According to PET-OMAD-S (machine-learned potential), Zr3Pt3Al2Ga [Amm2] has a bulk modulus of 153 GPa. At the SevenNet-0 (machine-learned potential) level, Cu3Hg3AgPt [Pmmm, #47] shows a bulk modulus of 106 GPa. At the PET-OMat-S (machine-learned potential) level, Al3Ga4P3As4 [R3m, #160] shows a bulk modulus of 68 GPa. According to PBEsol, RhYSb [F-43m, #216] has a bulk modulus of 110 GPa. At the PET-MAD-S 1.6 (machine-learned potential) level, CsAcS2 [R3m] shows a bulk modulus of 35 GPa. According to PBEsol, Ir9NbHf2 [P-3m1, #164] has a bulk modulus of 320 GPa. At the MACE-MPA-0 (machine-learned potential) level, Cu3CaSi4O12 [Im-3, #204] shows a bulk modulus of 247 GPa. At the PBEsol level, MoCoNi2 [Cmcm] shows a bulk modulus of 269 GPa. At the SevenNet-0 (machine-learned potential) level, VIr2Se6 [C2/m] shows a bulk modulus of 82 GPa. At the r2SCAN level, GaAl3La3 [Imm2, #44] shows a bulk modulus of 51 GPa. At the PBEsol level, Y2Ag2S2TeSe [P1] shows a bulk modulus of 62 GPa. At the PBEsol level, La2PtAl6Si4 [R-3m] shows a bulk modulus of 89 GPa. At the MACE-MPA-0 (machine-learned potential) level, PtIrSc2 [P4/mmm, #123] shows a bulk modulus of 152 GPa. At the PET-OMat-S (machine-learned potential) level, K3NbSe2Te2 [Fmm2] shows a bulk modulus of 13 GPa. According to r2SCAN, Ir3TaSi2 [P4/mmm, #123] has a bulk modulus of 291 GPa. According to PBEsol, Pb3Zn2S2Te3 [Cm] has a bulk modulus of 25 GPa. At the PBEsol level, Cr2LaP2 [I4/mmm, #139] shows a bulk modulus of 123 GPa. At the PET-MAD-S 1.6 (machine-learned potential) level, Y2Ir3Ga [P63/mmc] shows a bulk modulus of 158 GPa. According to PBEsol, NiSbTe [P2_13, #198] has a bulk modulus of 96 GPa. At the PET-OMAD-S+D3(BJ) (machine-learned potential) level, Pd4Ba8Te3S [C2/m, #12] shows a bulk modulus of 35 GPa. According to r2SCAN, wurtzite AlSb [P6_3mc, #186] has a bulk modulus of 56 GPa. Experimentally, AlSb (zincblende, F-43m) has a bulk modulus of 57 GPa (EDXD). According to PET-OMAD-S (machine-learned potential), Pt5Rh3 [I4/mmm, #139] has a bulk modulus of 267 GPa. According to MACE-MPA-0 (machine-learned potential), AlAu5Pd6 [Immm, #71] has a bulk modulus of 142 GPa. At the HSE06 level, CdLi2SiSe4 [I-42m, #121] shows a bulk modulus of 38 GPa. According to r2SCAN, Ga2Ag2STe3 [C2, #5] has a bulk modulus of 50 GPa. At the PBEsol level, CuAgSrBaO4 [Pmmm, #47] shows a bulk modulus of 106 GPa. According to PET-OMAD-S+D3(BJ) (machine-learned potential), GaAl4InTe3Se3 [Cm, #8] has a bulk modulus of 29 GPa. At the SevenNet-l3i5 (machine-learned potential) level, RuPdGeSi [Pmn21] shows a bulk modulus of 161 GPa. At the SevenNet-l3i5 (machine-learned potential) level, Mo2Ru4CuAl [R-3m] shows a bulk modulus of 286 GPa. According to SevenNet-0 (machine-learned potential), Al6CuNiPt2 [P3m1, #156] has a bulk modulus of 133 GPa. At the MACE-MPA-0 (machine-learned potential) level, BiAg4Mg4Sb3 [I4mm, #107] shows a bulk modulus of 51 GPa. According to PBEsol, ZrO2 [Pbcn, #60] has a bulk modulus of 113 GPa. Experimentally, ZrO2 (P21/c) has a bulk modulus of 187 GPa (single crystal, average of single-crystal elastic constants from Brillouin scattering).